orthorhombic Sr2Nb2O7 (space group Cmc2_1) by PBEsol → computed smallest direct gap 2.837 eV; vs measured: band gap = 3.9 eV (layered perovskite)
MgSiO3 post-perovskite (space group Cmcm) by rev-vdW-DF2 → computed smallest direct gap 4.968 eV; vs measured: MgSiO3 (enstatite, Pbca): band gap = 8.8 eV (300 K, normal-incidence specular reflectance)
Ta2O5 (space group Pbam) by r2SCAN0 → computed smallest direct gap 5.555 eV; vs measured: Ta2O5 (Amm2): band gap = 4.0 eV (powder, diffuse reflectance)
HgPb3Se3Te (space group R3m), at 8 GPa by mBJ → computed smallest direct gap 0.368 eV